{"compound": "tetragonal FeMo2O4", "space_group": "I4_1/amd", "method": "r2SCAN+U", "volume per atom [Å^3/atom]": 12.2}
{"compound": "tetragonal BaPrCuFeO5", "space_group": "P4mm", "method": "r2SCAN+U", "volume per atom [Å^3/atom]": 13.4}
{"compound": "trigonal KBa2SnBiH2(CN2)", "space_group": "P3m1", "method": "r2SCAN+rVV10", "volume per atom [Å^3/atom]": 25.8}
{"compound": "rhombohedral BeZrO3", "space_group": "R-3c", "method": "HSE06", "volume per atom [Å^3/atom]": 10.6}
{"compound": "trigonal SrRhIrP2", "space_group": "P3_221", "method": "r2SCAN", "volume per atom [Å^3/atom]": 18.5}
{"compound": "monoclinic SrLaTiMoO6", "space_group": "Pc", "method": "r2SCAN+U", "volume per atom [Å^3/atom]": 12.7}
{"compound": "orthorhombic KI", "space_group": "Cmcm", "experiment": "KI (Fm-3m): volume 44.09 Å³/atom (diffraction)", "method": "r2SCAN", "volume per atom [Å^3/atom]": 42.0}
{"compound": "orthorhombic As2Te5", "space_group": "Fdd2", "method": "r2SCAN+rVV10", "volume per atom [Å^3/atom]": 36.3}
{"compound": "NaHo2Te3", "space_group": "P3m1", "method": "r2SCAN", "volume per atom [Å^3/atom]": 30.3}
{"compound": "tetragonal CuCo2O4", "space_group": "I4_1/amd", "method": "r2SCAN", "volume per atom [Å^3/atom]": 9.2}
{"compound": "tetragonal TaWSi4", "space_group": "P4/mmm", "method": "r2SCAN+rVV10", "volume per atom [Å^3/atom]": 13.8}
{"compound": "orthorhombic YTiO3", "space_group": "Pnma", "method": "r2SCAN+U", "volume per atom [Å^3/atom]": 14.3}